Calculated properties

## B1 ZnO, -1.5% [111] uniaxial strain, lateral dimensions fixed
r2SCAN+D4 results
remark: without LO-TO splitting
highest phonon wavenumber at q = 0 (without LO–TO splitting): 263 cm-1
experiment: ZnO (P63mc): highest zone-centre phonon = 552 cm⁻¹ (the silent B1 mode, at 10 K, by inelastic neutron scattering, on a single crystal)

## Ag2CdSnSeSTe2 in Cm
PET-MAD-S 1.6 (machine-learned potential) results
remark: without LO-TO splitting
highest phonon wavenumber at q = 0 (without LO–TO splitting): 286 cm-1

## GeSiC in Imm2, -3% uniaxial strain along [100]
PET-OMAD-S (machine-learned potential) results
remark: without LO-TO splitting
highest phonon wavenumber at q = 0 (without LO–TO splitting): 728 cm-1

## Ba3MgO in Pm-3m
AM05 results
remark: without LO-TO splitting
highest phonon wavenumber at q = 0 (without LO–TO splitting): 147 cm-1